{"compound": "SnPtS2Se2", "space_group": "C2/m", "method": "MACE-MPA-0 (machine-learned potential)", "remark": "doubtful: it includes the strain energy of another functional's geometry", "formation energy [eV/atom]": -0.35}
{"compound": "Au3Fe", "space_group": "C2/m", "method": "GGA-PBE", "density of states within about 0.2 eV of the Fermi level [states/eV per atom]": 0.672, "mean Fermi velocity [10⁵ m/s]": 4.233, "spin polarisation near the Fermi level [%]": -60.35, "largest spin moment on one atom [μB]": 2.922, "measured": "Au3Fe (alloy, Fm-3m): ordered moment = 3 μB (for Fe, SQUID magnetometry)"}